DFT results

Crystal	Symmetry	Functional	V/N [Å³/atom]	experiment
Cs2CdPdF6	Fm-3m	r2SCAN+rVV10	17	-
LiBa2InO4	#82	r2SCAN	17	-
FeO2	I-42d	r2SCAN	15	FeO2 (P1): volume = 14.21 Å³/atom (diffraction)
KB3C	#62	r2SCAN	10	-
potassium iodide	#194	PBE	46	KI (Fm-3m): volume = 44.09 Å³/atom (diffraction)
arsenopyrite iron arsenic sulfide	-	r2SCAN	14	volume = 14.62 Å³/atom (diffraction)
Magnéli phase tetravanadium heptoxide	-	r2SCAN+U	10	volume = 9.82 Å³/atom (diffraction)
Na2PdTe2	#12	r2SCAN	28	-